Calculations on rhombohedral CoNiO2 (R-3m) ((0001) biaxial strain, ε = +3.6%) with r2SCAN meta-GGA yield a density of states within about 0.2 eV of the Fermi energy of 0.210 states/eV per atom, a mean Fermi speed of 4.021 10⁵ m/s, a strain-induced change in total energy of 25.50 meV/atom and a mean in-plane normal stress in the tension-positive convention of 11.37 GPa.
With r2SCAN meta-GGA, we obtain for Hf3N4 (C2/m) (-2.25% biaxial strain in the (001) plane, other dimensions held) an average nearest-neighbour interatomic distance of 2.122 angstrom, a shortest N–X distance (X in the first shell) of 2.083 angstrom and a longest N–X distance (X = first-shell neighbor) of 2.331 angstrom.
Calculations on rhombohedral Hg4PbS4Se (R3m) with TPSSh yield a computed E_g of 0.67 eV.
Calculations on rhombohedral Zn5Cd2S5Te2 (R3m) with Stillinger-Weber (force field) yield a wavenumber of the lowest-lying optical phonon at the Brillouin zone centre (negative if imaginary) of 34.10 1/cm.
Calculations on trigonal VTiI6 (P-31m) with DFT-LDA (remark: not the ground state; doubtful: it includes the strain energy of another functional's geometry) yield a formation energy from the elements of -1.01 eV/atom.
With rev-vdW-DF2, we obtain for cubic BiSnAg4 (F-43m) a volume of 21.1 Å3/atom.
In experiments on PtSn2 (Fm-3m), the volume is 22.19 Å³/atom (diffraction). With DFT (PBEsol), we obtain for fluorite-type PtSn2 (Fm-3m) a volume of 22.5 Å3/atom.
Calculations on trigonal NbTa4VC6 (P-3m1) with PET-OMAD-S (machine-learned potential) yield a bulk modulus of 296 GPa.